DFT results

| compound | symmetry | theory | formation enthalpy [eV/atom] | experimental value |
|---|---|---|---|---|
| MoSi35C36 | P3m1 | r2SCAN | -0.2 | - |
| NiCrTe4 | P2/m | r²SCAN+rVV10 | -0.3 | - |
| Ag2W2O7 | P-1 | r2SCAN | -1.7 | - |
| L12 MnNi3 | Pm-3m | r2SCAN | -0.2 | - |
| Pr3Cu4Sn4 | Immm | r2SCAN | -0.6 | - |
| delafossite LaCuO2 | R-3m | r2SCAN | -2.5 | - |
| AgAlSiSe4 | I-4 | r2SCAN | -0.6 | - |
| La2Ir3Al5 | Ibam | r2SCAN | -0.9 | - |
| Pb2MgO5 | Cmcm | r2SCAN | -1.4 | - |
| AgZn2InTe4 | I-42m | HSE06+D3 | -0.4 | - |
| BiIn2S4 | Imma | r²SCAN+rVV10 | -0.5 | - |
| Ni5ZnGa2 | Cmmm | r2SCAN | -0.3 | - |
| K3Ta4O12 | Im-3m | r2SCAN | -2.8 | - |
| orthorhombic perovskite LaCrO3 | - | r2SCAN | -3.2 | formation enthalpy -1536 kJ/mol (298.15 K, from solid-state cell emf measured at 875-1175 K) |
| Zr3S | P42/n | r²SCAN+rVV10 | -0.9 | - |
| CaMnF5 | C2/c | r²SCAN+U | -3.4 | - |